Computed values

crystal & symmetry & case & method & volume [Å3/atom] & lab value \\
\hline
monoclinic GeH2Br2 & C2/c & - & r2SCAN+D4 & 24.0 & - \\
trigonal K3Bi2Br9 & P321 & - & r2SCAN+rVV10 & 37.0 & - \\
Li3Fe2O8 & C2 & - & PBE & 13.1 & - \\
rhombohedral AgBe2(BO3)F2 & R32 & - & r2SCAN & 10.0 & - \\
hexagonal CsNbCl3 & P6_3/mmc & - & r2SCAN & 28.4 & - \\
orthorhombic LuAu3 & Pmmn & - & r2SCAN & 19.0 & - \\
tetragonal Ba4Zn2Ta2O11 & I4/mmm & - & r2SCAN & 14.3 & - \\
Al2CrSe4 & P42/mnm & - & r2SCAN & 26.1 & - \\
tetragonal LiMn2FeO4 & I-42m & - & r2SCAN & 11.8 & - \\
triclinic NiFe2TaO6 & P1 & - & r2SCAN & 10.6 & - \\
hexagonal LiOs & P-6m2 & - & r2SCAN & 13.6 & - \\
tetragonal Sr5La2Mn2O10 & I4/mmm & - & r2SCAN+U & 15.7 & - \\
orthorhombic KNaSO4 & Ama2 & - & HSE06 & 15.8 & KNaSO4 (P3m1): volume = 13.96 Å³/atom (diffraction) \\
rhombohedral Ba2BiPaO6 & R-3 & - & r2SCAN & 17.5 & - \\
tetragonal Li2CuSiO4 & I-42m & - & PBE & 10.4 & - \\
monoclinic Cs3Mn2F9 & Cm & - & r2SCAN+U+rVV10 & 18.4 & - \\
cubic TiGa4 & Im-3m & ISPIN = 1 & r2SCAN & 21.0 & - \\
triclinic Mn3CrO8 & P1 & - & r2SCAN & 10.0 & - \\
K4Cu4AlF15 & P4/m & - & r2SCAN & 13.3 & - \\
trigonal RuRh3Pd6 & P3m1 & - & PBE & 14.8 & - \\
tetragonal Ca2MgWO6 & I4/m & - & HSE06 & 11.6 & Ca2MgWO6 (P21/c): volume = 11.60 Å³/atom (293 K, diffraction) \\
Bi2ScO4Br & P4/mmm & - & r2SCAN & 16.5 & - \\
ScHS2 & Cmc21 & - & r2SCAN+rVV10 & 19.7 & - \\
triclinic PdReCl6 & P-1 & - & r2SCAN+rVV10 & 22.4 & - \\
hexagonal Rh7B3 & P6_3mc & - & r2SCAN & 11.6 & - \\
trigonal La2GeI2 & P-3m1 & - & r2SCAN+rVV10 & 37.7 & volume = 37.29 Å³/atom (diffraction) \\
orthorhombic Hf2N2Te & Fmm2 & - & r2SCAN & 17.7 & - \\
orthorhombic MnV5O6 & Pmm2 & - & r2SCAN+U & 10.2 & - \\
tetragonal FeI2F & P4_2/mmc & - & r2SCAN+rVV10 & 26.7 & - \\
rhombohedral CuCr2Se3Br & R-3m & - & r2SCAN & 21.0 & - \\
orthorhombic EuNiGe & Pnma & - & r2SCAN & 21.0 & - \\
orthorhombic SrLaDyMgS5 & Cmc2_1 & - & PBE & 23.6 & - \\